| compound | space group | case | method | remark | result | measured |
|---|---|---|---|---|---|---|
| ordered CsAcSe0.5S1.5 | Pm, no. 6 | -0.8% uniaxial strain along [100] | r²SCAN | - | total (electronic + ionic) dielectric constant 11 | - |
| Cu2GaBS4 | I-42m | - | r²SCAN | - | density 4.300 g/cm3; mean NN distance 2.079 Å; cell parameter a 4.993 Å; c lattice constant 10.40 Å; average distance from the B site to its 4 nearest neighbors 1.957 Å | - |
| CsHTe3 | P21, no. 4 | - | GGA-PBEsol | - | harmonic average of the effective mass of holes over crystal directions 1.012 m_e; GH 3.33 GPa; polycrystalline Young's modulus (Hill) 8.68 GPa; polycrystalline Poisson's ratio ν (Hill average) 0.302; aggregate compressional wave velocity VP 1.593 km/s | - |
| HfZr2N3 | Immm, no. 71 | on the lattice of Zr2NbN3 | GGA-PBEsol | - | electron-phonon resistivity at 300 K 11 uOhm cm | - |
| InGaN2 | P3m1 | at 6 GPa | HSE | - | theoretical band-gap energy 1.6 eV | In0.5Ga0.5N (alloy, wurtzite, P63mc): band gap 1.75 eV (film, 295 K, optical absorption) |
| GaAl6P4As3 | R3m | - | r²SCAN | - | vt (polycrystal) 3.921 km/s; Debye temperature from elastic constants 466.4 K | - |
| W8TiTa | P-1, no. 2 | - | r²SCAN | - | average bond length from Ta to its 8 closest atoms 2.758 Å | - |
| Co3Ge | Pm-3m | - | HSE | doubtful | average volume per atom 12 Å3/atom | - |